Simulation summary

According to HSE06 hybrid DFT, Ba$_{2}$MgH$_{2}$O$_{2}$ (I4/mmm) has a theoretical band gap of 4.32 eV.
At the an optimally tuned hybrid level, LiBO$_{2}$ (Pca2$_{1}$) shows a theoretical band gap of 11.92 eV. Experimentally, LiBO2 (P21/c) has an optical gap of 7.56 eV (vacuum-UV transmission cutoff).
At the r2SCAN meta-GGA level, Sr$_{2}$AgZn$_{2}$V$_{3}$O$_{12}$ (I4$_{1}$/acd) shows a theoretical band gap of 2.58 eV.
According to B3LYP, SnBrF (Pnma) has a theoretical band gap of 5.15 eV.
According to HSE06 hybrid DFT, BeP$_{2}$N$_{4}$ (I$\bar{4}$2d) has a theoretical band gap of 5.03 eV.
At the HSE06 hybrid DFT level, the lead rhenium oxide Pb$_{2}$Re$_{2}$O$_{9}$ (I$\bar{4}$) shows a theoretical band gap of 3.71 eV.
At the HSE06 hybrid DFT level, CsLa$_{2}$ZnTe$_{4}$I (I4/mcm) shows a theoretical band gap of 1.54 eV.
According to HSE06+D3, the potassium gallium selenide KGaSe$_{2}$ (I$\bar{4}$m2) has a theoretical band gap of 2.11 eV.
At the HSE06 hybrid DFT level, the rubidium zinc antimonide Rb$_{4}$Zn$_{9}$Sb$_{14}$ (C2/c) shows a theoretical band gap of 0.00 eV.
At the PBE0 level, the actinium zirconium niobium oxide AcZrNbO$_{6}$ (C2/m) shows a theoretical band gap of 6.07 eV.
According to r2SCAN meta-GGA, ordered Ga$_{0.2}$Al$_{0.8}$N (R3m) has a theoretical band gap of 3.88 eV.
According to HSE06 hybrid DFT, the calcium silver oxide Ca$_{2}$AgO$_{3}$ (Aem2) has a theoretical band gap of 1.01 eV.
According to HSE06 hybrid DFT, KHf$_{2}$SbS$_{6}$ (P$\bar{3}$1m) has a theoretical band gap of 2.35 eV.
According to HSE06 hybrid DFT, ordered TiNI$_{0.5}$Cl$_{0.5}$ (Pmma) has a theoretical band gap of 0.95 eV.
At the r2SCAN meta-GGA level, Sc2Zr3N4 (P-3m1) shows a theoretical band gap of 0.00 eV.
At the r2SCAN meta-GGA level, Ge$_{2}$ON$_{2}$ (Cmc2$_{1}$) shows a theoretical band gap of 3.39 eV.